| formula | symmetry | case | method | remark | result | measured |
|---|---|---|---|---|---|---|
| YAg2P2 (yttrium silver phosphide) | I4/mmm, no. 139 | - | vdW-DF | - | ΔEf -0.40 eV/atom | - |
| BiSbS3 | R3m, no. 160 | - | DFT-LDA | doubtful: the gap is so narrow that the bands may be crossed or inverted | calculated minimum vertical band gap 0.089 eV | - |
| rock-salt GeSe | Fm-3m | - | r2SCAN meta-GGA | - | volume 22.2 A^3/atom | GeSe (Pnma): volume = 22.91 Å³/atom (diffraction) |
| ordered W0.75Mo0.25Se1.25Te0.75 | P3m1, no. 156 | under +1.5% shear between [11-20] and [0001] | GLLB-SC | - | conduction-band effective mass 0.47 m_0 | - |
| GeSi2O6 | C2, no. 5 | [001] axis strained uniaxially by +1% | rigid-ion Morse (force field) | - | volume 13.9 A^3/atom | - |
| CaAl2HfO6 (calcium aluminum hafnium oxide) | R32, no. 155 | - | MACE-MPA-0+D3(BJ) (machine-learned potential) | without LO-TO splitting | highest Γ-point phonon frequency 801 cm^-1 | - |
| InBNAs | P3m1 | - | DFT (PBEsol) | - | mass density 6.018 g/cm^3; mean distance to the closest neighbouring atom 1.840 Å; cell length a 3.434 Å; c lattice constant 5.797 Å; avg. 1NN shell distance (N site) 1.528 Å | - |
| ordered Ga0.75Al0.25P0.75As0.25 | Cm, no. 8 | +3% strain along [010], no Poisson relaxation | MACE-MPA-0 (machine-learned potential) | - | elastic strain energy 8.434 meV/atom; uniaxial stress (+ tensile, − compressive) 4.087 GPa | - |
| VSe (vanadium selenide) | Cmcm, no. 63 | pressure: 8 GPa | mBJ | - | largest single-site spin moment (m_max) 2.172 μ_B | - |
| ordered Si0.375Ge0.625 | Pmm2, no. 25 | (100) in-plane biaxial strain of -1.5% | Tersoff (force field) | without LO-TO splitting | highest Γ-point phonon frequency 518 cm^-1 | - |
| RuIr3O8 (ruthenium iridium oxide) | C2/m, no. 12 | under +3% shear between [001] and [100] | r2SCAN meta-GGA | - | electronic density of states near the Fermi level (within about 0.4 eV) 0.458 states/eV per atom; elastic strain energy 6.667 meV/atom; shear stress component 6.754 GPa | - |
| ordered TaGe0.5Sn0.5 | P3m1, no. 156 | - | WC | - | electronic density of states near the Fermi level (within about 0.2 eV) 1.326 states/eV per atom; mean Fermi speed 3.164 10⁵ m/s | - |